| Compound | Symmetry | System | experiment | Theory | Remark | Result |
|---|---|---|---|---|---|---|
| B1 ScN | - | - | bulk modulus = 221 GPa (powder, synchrotron XRD in a diamond anvil cell to 53.9 GPa) | vdW-DF2 | - | bulk modulus 176 GPa |
| orthorhombic ScNbH2 | Pmmm | - | - | PBE | - | density of states within about 0.2 eV of the Fermi level 0.463 states/eV per atom |
| tetragonal CoPdNi | I4mm | - | - | PBE | - | lattice constant a 2.631 Å; lattice constant c 10.83 Å; density 9.927 g/cm³; mean distance to the nearest neighbour 2.513 Å |
| tetragonal Ca2ZrSnO6 | I4/m | - | - | SevenNet-l3i5 (machine-learned potential) | - | volume 13.4 Å³ per atom |
| Co3NiCu2 | Cm | -1% uniaxial strain along [010] | - | MACE-MPA-0 (machine-learned potential) | - | energy relative to the unstrained cell 0.883 meV/atom; uniaxial stress, positive in tension -2.546 GPa |
| orthorhombic Cd4PTe2Br | Pmm2 | - | - | PW91 | doubtful: the gap is so narrow that the bands may be inverted | hole mass (harmonic mean over directions) 0.339 m_e |
| Mg3ZnO4 | P4/mmm | - | - | rigid-ion Morse (force field) | - | volume 9.4 Å³ per atom |
| orthorhombic KNaAgI3 | Pmm2 | - | - | PBE | - | mean electron mass 0.30 electron masses |
| orthorhombic FePtNi6 | Pmm2 | biaxially strained by +1% in the (010) plane | - | EAM (force field) | - | energy relative to the unstrained cell 1.993 meV/atom; mean in-plane stress, positive in tension 2.888 GPa |
| cubic YSn2 | Fd-3m | - | - | MACE-MPA-0 (machine-learned potential) | - | lowest optical phonon at the zone centre (negative if imaginary) -64.51 cm⁻¹ |
| trigonal SnSiP2 | P3m1 | - | - | PET-OMat-S (machine-learned potential) | - | elastic constant C11 99.17 GPa; elastic constant C12 17.09 GPa; elastic constant C13 1.33 GPa; elastic constant C33 3.00 GPa; elastic constant C44 0.17 GPa |
| tetragonal Nd2NiO4 | I4/mmm | biaxially strained by +1% in the (110) plane | unstrained Nd2NiO4 (I4/mmm): volume = 12.96 Å³/atom (diffraction) | PET-OMat-S (machine-learned potential) | - | volume 14.2 Å³ per atom |
| orthorhombic HfTe5 | Cmcm | biaxially strained by -1% in the (010) plane | - | SevenNet-0+D3(BJ) (machine-learned potential) | - | energy relative to the unstrained cell 1.444 meV/atom; mean in-plane stress, positive in tension -0.754 GPa |
| 2H delafossite CuGaO2 | - | - | CuGaO2 (R-3m): volume = 11.32 Å³/atom (diffraction) | revPBE | - | volume 11.7 Å³ per atom |
| orthorhombic SrPbTi2O6 | Amm2 | biaxially strained by -3% in the (001) plane | - | PBEsol | doubtful | hole mass (harmonic mean over directions) 1.365 m_e |
| trigonal SnSi4C5 | P3m1 | - | - | PBE | - | energy of formation 0.05 eV per atom |
| Na2CO3 | P63/mmc | +1.5% biaxial strain in the (0001) plane | - | r2SCAN | - | mean electron mass 0.61 electron masses |
| GaAlS3 | C2/m | - | - | PBEsol+D3(BJ) | doubtful: it includes the strain energy of another functional's geometry | energy of formation -0.99 eV per atom |
| hexagonal ZrNiAl | P-62m | biaxially strained by -4.5% in the (0001) plane | - | PBEsol | - | volume 15.4 Å³ per atom |
| fcc Al | - | - | volume = 16.60 Å³/atom (diffraction) | EAM (force field) | - | volume 16.6 Å³ per atom |
| WNbMo2 | C2/m | on the lattice of TaNbMo2 | - | PBEsol | - | density of states within about 0.2 eV of the Fermi level 0.454 states/eV per atom; mean Fermi velocity 7.278 10⁵ m/s; Drude plasma energy (mean over directions) 7.294 eV; resistivity times mean free path, ρλ (mean over directions) 8.351 10⁻¹⁶ Ω m² |
| orthorhombic Cs2MgAsI | Ima2 | - | - | PET-OMat-S (machine-learned potential) | - | bulk modulus 6 GPa |
| A15 Mo3Ga | - | biaxially strained by -1.2% in the (110) plane | - | PET-OMAD-S (machine-learned potential) | - | energy relative to the unstrained cell 5.850 meV/atom; mean in-plane stress, positive in tension -5.316 GPa |
| Sb2AsPS8 | - | atomically thin sheet | - | LDA | - | ionization potential 5.86 eV |